{"formula": "Ba2HfSnO6", "sg": "No. 123", "xc": "HSE06 hybrid DFT", "mean atomic volume [A^3/atom]": 14.3}
{"formula": "Ba2Al5", "sg": "No. 63", "xc": "r2SCAN meta-GGA", "largest local moment [μ_B]": 0.08, "magnetization [T]": 0.01, "Fermi-level spin polarization magnitude [%]": 20, "ferromagnetic stabilization energy relative to the lowest competing magnetic order [meV per magnetic atom]": 7.3}
{"formula": "α-manganese(II) orthosilicate", "xc": "r2SCAN meta-GGA", "mean atomic volume [A^3/atom]": 11.5, "experiment": "volume 11.62 Å³/atom (diffraction)"}
{"formula": "HoRu2Ge2", "sg": "I4/mmm", "xc": "DFT (PBE)", "bulk modulus B_0 [GPa]": 138}
{"formula": "BiNi3O6", "sg": "No. 63", "xc": "r2SCAN+rVV10", "mean atomic volume [A^3/atom]": 11.9}
{"formula": "Li4BrCl3", "sg": "I-42m", "xc": "r2SCANh", "enthalpy of formation [eV atom⁻¹]": -2.00}
{"formula": "LiCO2Br", "sg": "No. 87", "xc": "r2SCAN+rVV10", "enthalpy of formation [eV atom⁻¹]": -1.48}
{"formula": "LaTiO3(OH)", "sg": "No. 39", "xc": "r2SCAN+rVV10", "mean atomic volume [A^3/atom]": 12.1}
{"formula": "BaCeMo2O6", "sg": "P21", "xc": "r2SCAN+U", "current spin polarization P (maximized over direction) [%]": 0.0, "maximum altermagnetic spin splitting [eV]": 0.00, "average AM spin splitting [eV]": 0.000, "stabilization energy of the best altermagnetic state over the best non-altermagnetic state [meV per magnetic atom]": 0.0}
{"formula": "Hf2Zr3N6", "sg": "C2/m", "case": "compare: mixture", "xc": "PBEsol against the same mixture", "PBEsol energy relative to the mixture of competing phases [meV per atom]": 28}
{"formula": "cobalt zirconium hexafluoride (CoZrF6)", "sg": "No. 166", "xc": "r2SCAN+U", "mean atomic volume [A^3/atom]": 16.5, "experiment": "CoZrF6 (R-3): volume 15.07 Å³/atom (diffraction)"}
{"formula": "K2BaSbH", "sg": "P4/mmm", "xc": "HSEsol", "enthalpy of formation [eV atom⁻¹]": -0.65}